{"compound": "MgPt2Al2", "space_group": "I4/mmm", "method": "DFT-PBEsol", "volume [Å³ per atom]": 15.3}
{"compound": "Ca3Sc8ThO16", "space_group": "Pm", "method": "DFT-r2SCAN", "volume [Å³ per atom]": 12.0}
{"compound": "TiNiCu2", "space_group": "Pmmn", "method": "DFT-r2SCAN", "volume [Å³ per atom]": 12.2}
{"compound": "BaScN3", "space_group": "Cmme", "method": "r²SCAN+rVV10", "volume [Å³ per atom]": 15.6}
{"compound": "orthorhombic cadmium diphosphide", "method": "r²SCAN+rVV10", "volume [Å³ per atom]": 23.1, "expt.": "volume = 23.07 Å³/atom (diffraction)"}
{"compound": "YSn4Te2", "space_group": "P-3m1", "method": "DFT-PBEsol", "volume [Å³ per atom]": 35.5}
{"compound": "GeSi2O6", "space_group": "Pnma", "method": "r²SCAN+rVV10", "volume [Å³ per atom]": 8.5}
{"compound": "ZrFeSb", "space_group": "F-43m", "method": "DFT-r2SCAN", "volume [Å³ per atom]": 19.6}
{"compound": "BaCaLuHO3", "space_group": "Pnma", "method": "DFT-r2SCAN", "volume [Å³ per atom]": 15.2}
{"compound": "Cs3Cu8Sb4", "space_group": "C2/m", "method": "vdW-DF3-opt2", "volume [Å³ per atom]": 26.3}
{"compound": "Nb3Ir5", "space_group": "I4/mmm", "method": "BEEF-vdW", "volume [Å³ per atom]": 15.6}
{"compound": "Ca3MoO6", "space_group": "R-3c", "method": "r²SCAN+U", "volume [Å³ per atom]": 13.5}
{"compound": "BeSn2Si2O7", "space_group": "P-421m", "method": "DFT-r2SCAN", "volume [Å³ per atom]": 12.6}
{"compound": "Ti6N5", "space_group": "P63/mcm", "method": "DFT-r2SCAN", "volume [Å³ per atom]": 10.4}
{"compound": "BaCaAgIO6", "space_group": "Pc", "method": "DFT-HSE06", "volume [Å³ per atom]": 14.7}
{"compound": "Gd7Cu16MnO32", "space_group": "P2", "method": "r²SCAN+U", "volume [Å³ per atom]": 11.0}
{"compound": "Sc2Co3Al", "space_group": "P63/mmc", "method": "DFT-r2SCAN", "volume [Å³ per atom]": 14.6}
{"compound": "Sc5Se6S2", "space_group": "Immm", "method": "r²SCAN+rVV10", "volume [Å³ per atom]": 23.3}
{"compound": "Sc9Hf8Co15", "space_group": "Fm-3m", "method": "DFT-r2SCAN", "volume [Å³ per atom]": 16.1}
{"compound": "Hf3Ir2CuInSb2", "space_group": "Imm2", "method": "DFT-PBEsol", "volume [Å³ per atom]": 20.2}
{"compound": "Na4Cu6Mg2As4S13", "space_group": "I-42m", "method": "DFT-HSE06", "volume [Å³ per atom]": 22.6}
{"compound": "full-Heusler Ru2TiSi", "method": "r²SCAN+rVV10", "volume [Å³ per atom]": 13.2}
{"compound": "Rb3Ta3W13S32", "space_group": "P-6", "method": "r²SCAN+rVV10", "volume [Å³ per atom]": 23.8}
{"compound": "SiSe", "space_group": "Cmcm", "method": "vdW-DF-cx", "volume [Å³ per atom]": 24.6}